At the r2SCAN level, Al3 As1 In1 N3 (R3m) (+1.5% (0001) biaxial strain, out-of-plane dimension fixed) shows a lowest optical phonon at the zone centre (negative if imaginary) of 83.88 cm⁻¹.

According to SevenNet-0 (machine-learned potential), Al1 Cu1 Ru1 (P4/nmm) has a lowest optical phonon at the zone centre (negative if imaginary) of 103.4 cm⁻¹.

According to SevenNet-l3i5 (machine-learned potential), Cu1 K1 O1 (I4/mmm) (-3% (001) biaxial strain) has a lowest optical phonon at the zone centre (negative if imaginary) of 52.90 cm⁻¹.

According to r2SCAN, Mg1 Ti5 (P-6m2) (pressure: 5 GPa) has a lowest optical phonon at the zone centre (negative if imaginary) of 46.98 cm⁻¹.

At the rVV10 level, alpha-CO (pressure: 0.5 GPa) (remark: doubtful: two programs disagree under rVV10) shows a lowest optical phonon at the zone centre (negative if imaginary) of 33.13 cm⁻¹.

At the LDA level, Ag1 V3 (Cmmm) shows a lowest optical phonon at the zone centre (negative if imaginary) of 36.92 cm⁻¹.

According to PET-OMAD-S (machine-learned potential), Pd1 Sb2 (Pnnm) (uniaxial [010] strain of +1.2%) has a lowest optical phonon at the zone centre (negative if imaginary) of 66.22 cm⁻¹.

At the r2SCAN level, Al1 Ga1 N2 (Cm) (+2.25% axial strain along [100] at fixed cross-section) shows a lowest optical phonon at the zone centre (negative if imaginary) of 158.8 cm⁻¹, a mean electronic relative permittivity of 4.830 and a long-wavelength refractive index (mean over directions) of 2.198. Measurements on Al0.5Ga0.5N (alloy, P63mc) find an electronic permittivity of 4.4 (film, in the basal plane, infrared ellipsometry).